Computed values

crystal & space group & case & theory & volume [Å³/atom] & experiment \\
\hline
MoSSe & #164 & +4.5% strain applied along the [0001] axis & LDA & 18.9 & - \\
NbSiC2 & #186 & - & GGA-PBEsol & 12.2 & - \\
PdNi3Si4 & #6 & +3.6% strain applied along the [001] axis & GGA-PBEsol & 12.7 & - \\
Tl2CdGeTe4 & #121 & +2% strain applied along the [001] axis & GGA-PBE & 34.4 & unstrained Tl2CdGeTe4 (I-42m): volume 31.08 Å³/atom (175 K, diffraction) \\